Computed values

Formula & Symmetry & Case & experiment & Method & Remark & Calculated band gap [eV] \\
\hline
Cu2InAlO4 & P-3m1 & - & - & HSE06 & - & 2.1 \\
W3NbS8 & P-6m2 & -1.5% biaxial strain in the (0001) plane & - & LDA+SOC & - & 0.0 \\
Al₂B₃P₅ & R3m, #160 & - & - & PBEsol & doubtful: the gap is so narrow that the bands may be crossed or inverted & 0.1 \\
TiPtS2Se2 & P3m1 & on the lattice of SnPtS2Se2 & - & rev-vdW-DF2 & - & 0.0 \\
Ge₂Sn₂SeTe₃ & P4/mmm, #123 & - & - & PBE & - & 0.0 \\
alpha-KHF2 & I4/mcm & -1.5% uniaxial strain along [110] & - & HSE06+D3(BJ) & - & 9.4 \\
AlLaO₃ & I4/mcm, #140 & uniaxial strain ∥ [001]: +3% & unstrained AlLaO3 (R-3c): band gap 5.6 eV (single crystal, optical measurement) & PBE0@PBE & - & 5.6 \\
PdPtW₆ & P4/mmm, #123 & - & - & PBE & - & 0.0 \\
ZnMgAsF & P3m1, #156 & pressure: 6 GPa & - & HSE06@PBE & - & 1.5 \\
SnZrCa₂O₆ & P4/mmm, #123 & - & - & GW (G₀W₀@PBE) & - & 4.1 \\
ordered Ga₀.₅Al₀.₅N & P3m1, #156 & (0001)-plane biaxial strain: -0.8% & - & HSE06@PBE & - & 4.0 \\
wurtzite SiGe & P63mc & - & Si0.5Ge0.5 (alloy, amorphous): optical gap 1.43 eV (film, hydrogenated a-Si,Ge:H, about 50 at.% Ge, magnetron sputtered, Tauc plot) & HSE06 & - & 1.0 \\
YCsF₄ & R3̄m, #166 & - & - & HSE06@PBE & - & 9.0 \\
LiSbS₂ & R3̄m, #166 & uniaxially strained by +2% along [112̄0], zero transverse strain & - & PBE+D2 & - & 0.9 \\
NbLi₃S₄ & P4̄3m, #215 & (001)-plane biaxial strain: +2.25% & - & PBEsol & - & 2.8 \\
zinc-blende AlP & - & - & band gap 2.45 eV (zincblende, 298 K, indirect) & PBE0@PBE & - & 2.9 \\